{"compound": "SnBiSbTe4", "space_group": "R3m, no. 160", "system": "two-dimensional crystal, 2 layers thick", "method": "LDA", "harmonic mean of the directional hole effective masses [m_e]": 0.308}
{"compound": "Zr8C3N5", "space_group": "Cm, no. 8", "system": "nitrogen-site oxygen (site 2 of 5), dopant: O, 20%", "method": "PBEsol", "cell length a [Å]": 10.81, "unit cell dimension b [Å]": 3.250, "c-axis length [Å]": 11.26, "mean dopant–neighbour distance over the 6 closest atoms [Å]": 2.361, "per-atom volume change ΔV/V0 [%]": 0.147}
{"compound": "zinc-blende GaN", "space_group": "F-43m", "system": "(110) surface, 4.9 Å film", "measured": "bulk GaN (cubic, F-43m): band gap 3.3 eV", "method": "HSE06@PBE", "calculated Eg (direct) [eV]": 2.811}
{"compound": "(010) Y2Sc3AlN6 surface", "space_group": "C2/m, no. 12", "system": "14.6 Å thick film", "method": "B3LYP", "calculated energy gap [eV]": 1.84}
{"compound": "Ti2NbAl5", "space_group": "Pmm2", "system": "neutral Ti vacancy (next to 10 Al and 2 Ti), 32-atom cell, from the pure elements", "method": "PBEsol", "defect formation enthalpy ΔHf [eV]": 2.02}
{"compound": "PdNiSi", "space_group": "P-62m", "system": "(10-10) surface, 10.6 Å film", "method": "MACE-MPA-0 (machine-learned potential)", "surface energy γ [J m-2]": 1.66}
{"compound": "(11-20) CoAgAl4 surface", "space_group": "R-3m, no. 166", "system": "8.3 Å thick film", "method": "PBE", "E_vac − EF [eV]": 4.40}
{"compound": "PdTeSe", "space_group": "P3m1, no. 156", "method": "LDA", "electronic density of states near the Fermi level (within about 0.2 eV) [states/eV per atom]": 0.434, "⟨vF⟩ [10⁵ m/s]": 5.916}
{"compound": "Mo", "space_group": "Im-3m, no. 229", "system": "nickel on a lattice site, on 1 of 32 sublattice sites", "method": "PBE", "remark": "doubtful", "energy of substitution [eV]": 0.75}
{"compound": "MoMn", "space_group": "Cmmm", "system": "(010) surface, 8.5 Å film", "method": "MACE-MPA-0 (machine-learned potential)", "surface energy γ [J m-2]": 2.56}
{"compound": "GaS", "space_group": "R-3m, no. 166", "measured": "GaS (3-layer polytype, R-3m): band gap 2.55 eV (film, room-temperature photoluminescence)", "method": "PBE0+D3(BJ)-ATM", "calculated energy gap [eV]": 3.01}
{"compound": "GeSi2C2Sn", "space_group": "I-4m2", "method": "r²SCAN", "electronic density of states near the Fermi level (within about 0.4 eV) [states/eV per atom]": 0.105}
{"compound": "Li2Sb2SeS3", "space_group": "P1, no. 1", "method": "PET-OMat-S (machine-learned potential)", "elastic Debye temperature θD [K]": 213.9}
{"compound": "InAlO3", "space_group": "Cm, no. 8", "method": "PBEsol", "ΔEf [eV atom⁻¹]": -2.25}
{"compound": "CoCuAl3", "space_group": "P3m1, no. 156", "system": "copper-site gold, on 1 of 6 sublattice sites", "method": "PBEsol", "cell length a [Å]": 4.052, "c-axis length [Å]": 4.941, "mean dopant–neighbour distance over the 11 closest atoms [Å]": 2.645, "per-atom volume change ΔV/V0 [%]": 1.570}
{"compound": "(10-10) NbReSi surface", "space_group": "P-62m, no. 189", "system": "17.7 Å thick film", "method": "CHGNet 0.3.0 (machine-learned potential)", "surface energy γ [J m-2]": 1.30}